Computed values

| Compound | Space group | System | Theory | Remark | E_f [eV/atom] | measured |
|---|---|---|---|---|---|---|
| Sn2HfS2Se4 | C2/m, no. 12 | nanosheet, 1 monolayer | PET-OMat-S+D3(BJ) (machine-learned potential) | - | -0.63 | - |
| Ag2HgSiOTe3 | Cm | - | DFT (r2SCAN) | - | -0.39 | - |
| Sn2Ni8Sb | Immm, no. 71 | - | r²SCAN+rVV10 | - | -0.11 | - |
| PbGeTeO6 | P312 | - | SevenNet-0 (machine-learned potential) | - | -1.37 | - |
| Co2FeB | Pnma, no. 62 | - | DFT (PBEsol) | - | -0.25 | - |
| CuPdBiSe3 | P212121 | - | r²SCAN+D3(BJ)-ATM | - | -0.37 | - |
| ordered Sc2Te0.25Se0.75 | Amm2, no. 38 | - | DFT (r2SCAN) | - | -1.02 | - |
| AlNbHf2 | Cmcm, no. 63 | - | r²SCAN+SOC | doubtful: it includes the strain energy of another functional's geometry | -0.25 | - |
| Sc3GeTe2 | C2/c, no. 15 | - | SOGGA | doubtful: it includes the strain energy of another functional's geometry | -1.11 | - |
| FeTiP | P-62m, no. 189 | - | DFT (r2SCAN) | - | -0.93 | - |
| Cd2Cu4Si2Te7Se | P1, no. 1 | - | DFT (r2SCAN) | - | -0.17 | - |
| AuN2Te | P-1, no. 2 | - | OFR2 | doubtful: it includes the strain energy of another functional's geometry | -0.01 | - |
| Mn4Cr3 | I4/mmm, no. 139 | - | DFT (r2SCAN) | doubtful: a missing or small moment may come from starting with too little spin, or none | 0.40 | - |
| Nb2Ta2C3 | R-3m, no. 166 | - | DFT (PBEsol) | - | -0.64 | - |
| B4AlSbP2As2 | Imm2 | - | SCAN | doubtful: it includes the strain energy of another functional's geometry | -0.07 | - |
| SrIrCoSi2 | I-4m2 | - | DFT (r2SCAN) | - | -0.72 | - |
| silver indium telluride | I-42d, no. 122 | - | PET-MAD-S 1.6+D3(BJ) (machine-learned potential) | - | -0.34 | formation enthalpy -115 kJ/mol (at 298 K, by electromotive force measurements) |
| Ca2Sr2CdO5 | Cm, no. 8 | - | MS0 | doubtful: it includes the strain energy of another functional's geometry | -2.61 | - |
| magnesium sesquicarbide | C2/m, no. 12 | - | r²SCAN+rVV10 | doubtful: it includes the strain energy of another functional's geometry | 0.05 | Mg2C3 (Pnnm): formation enthalpy 79.5 kJ/mol (298 K) |
| Ir2Hf2La | I4/mmm, no. 139 | - | vdW-DF | doubtful: it includes the strain energy of another functional's geometry | -0.92 | - |
| GaAu2Zr | Fm-3m, no. 225 | - | SevenNet-0 (machine-learned potential) | - | -0.48 | - |
| Ti4Ag5Au | Amm2 | - | DFT (r2SCAN) | - | -0.02 | - |
| In2GeSTe2 | I4mm | - | r²SCAN+SOC | doubtful: it includes the strain energy of another functional's geometry | -0.27 | - |
| AlRuMo | I4mm, no. 107 | - | PET-OMat-S (machine-learned potential) | - | -0.37 | - |